DFT results

compound & symmetry & case & functional & remark & calculated Eg [eV] & observed \\
\hline
ScAgCuGa intermetallic & F-43m, cubic & - & HSE & - & 0.0 & - \\
RuPtCoNi2Al3 & R3m & 1 + 1 superlattice & HSE & - & 0.0 & - \\
PtSnSSe3 & Cm, monoclinic & - & r2SCAN+D3(BJ) & - & 0.8 & - \\
TaW3 intermetallic & Immm, orthorhombic & - & LDA & - & 0.0 & - \\
strontium iridium oxide (SrIrO3) & Cmcm, orthorhombic & - & HSEsol & - & 0.0 & SrIrO3 (Pnma): band gap 0 eV (a metal, no gap) \\
BiAgPdBaSb & P4/nmm, tetragonal & (1+1) SL & GGA-PBEsol & - & 0.0 & - \\
chalcopyrite AgGaS2 & I-42d & - & HSE & doubtful: two programs disagree under PBEsol & 2.3 & band gap 2.56 eV \\
Zn2SSe & I-42d, tetragonal & - & TASK & - & 3.2 & - \\
ZrMnCoPb intermetallic & F-43m, cubic & - & HSE & not the ground state; doubtful: the cells may be in different spin or electronic states, so their differences needn't come from the stated change & 0.0 & - \\
hafnium vanadium nickel germanide (HfVNi2Ge2) & Pmm2, orthorhombic & (1+1) SL & WC & - & 0.0 & - \\
Sr2Zn2In4SnPb & P4mm & 1 + 1 superlattice & r²SCAN & - & 0.0 & - \\
magnesium silver tin telluride (MgAg2SnTe4) & P-42m, tetragonal & - & HSE & - & 0.2 & - \\
fergusonite TaLuO4 & C2/c, monoclinic & - & HSE & - & 5.7 & - \\
rubidium silver copper telluride (Rb2AgCuTe2) & P-6m2, hexagonal & - & LDA (VWN) & - & 0.2 & - \\
Ga2SnBi2 intermetallic & I4/mmm, tetragonal & - & HSE & - & 0.0 & - \\
Hf6MnInBi intermetallic & P-6, hexagonal & - & revTPSS & - & 0.0 & - \\
YPt2Pb intermetallic & P6_3/mmc, hexagonal & - & GGA-PBEsol & - & 0.0 & - \\
MnLi2Br2Cl2 & Pmm2, orthorhombic & (2+2) SL & PBEsol+DMFT & - & 5.0 & - \\
iron cobalt silicide (FeCoSi) & Pnma, orthorhombic & - & GGA-PBEsol & - & 0.0 & - \\
Ti6SnPb intermetallic & Pm-3, cubic & (1+1) SL & HSE & - & 0.0 & - \\
SnCu2MgSe2S2 & P2, monoclinic & (1+1) SL & GGA-PBEsol & - & 0.0 & - \\
aluminum gallium telluride (AlGaTe2) & P4/nmm, tetragonal & (2+2) SL & MN15-L & - & 0.0 & - \\
MnCrAsP & Pm, monoclinic & (1+1) SL & r²SCAN & - & 0.0 & - \\
In3GaTeSeS2 & Pm & 3 + 3 superlattice & GGA-PBEsol & - & 0.7 & - \\
α-MnSe & - & - & AM05 & not the ground state & 0.0 & band gap 2.5 eV (NaCl type) \\
GeS2 & P2_1/c, monoclinic & - & HSE06+D3 & - & 3.7 & GeS2 (amorphous): optical gap 3.2 eV (298 K, approximate) \\
niobium cobalt iridium silicide (Nb2CoIrSi2) & P-4m2, tetragonal & (2+2) SL & evGW@r2SCAN & - & 0.6 & - \\
lanthanum platinum gallium nitride (LaPtGaN) & P4/nmm, tetragonal & - & HSE & - & 0.0 & - \\
SrZnIn2Sn & I4mm & - & GAM & - & 0.0 & - \\
Mg2PN3 & Cmc21 & - & HSE & - & 5.1 & band gap 5.3 eV (powder, N K-edge X-ray emission and absorption spectroscopy) \\
Ag4InGa & Amm2 & 1 + 1 superlattice & HSEsol & - & 0.0 & - \\
Sc2Os3Co intermetallic & R-3m, rhombohedral & - & HSE & - & 0.0 & - \\